RhIn2 in Fm-3m, No. 225 by GGA-PBEsol -> volume 20.7 Å³/atom
Ga2TeSe4 in I4/m, No. 87, -1% uniaxial strain parallel to [001] by r²SCAN -> volume 26.7 Å³/atom
Zr3Nb3Ir2 in Pmm2, No. 25 by r²SCAN -> volume 18.3 Å³/atom
HgGe2O5 in P-1 by r²SCAN -> volume 11.8 Å³/atom
pyrochlore lead metastannate, external pressure of 2 GPa by GGA-PBEsol -> volume 14.7 Å³/atom; vs expt.: PbSnO3 (Fd-3m) at ambient pressure: volume = 15.39 Å³/atom (diffraction)
TiCo8 in I4/mmm, -0.8% uniaxial strain along [001] by MEAM (force field) -> volume 11.3 Å³/atom
sillimanite (Al2SiO5) in Pnma, No. 62 by rigid-ion Morse (force field) -> volume 10.0 Å³/atom; vs expt.: volume = 10.38 Å³/atom (298 K, diffraction)
Zn4SSe3 in Pmc21 by GGA-PBEsol -> volume 21.6 Å³/atom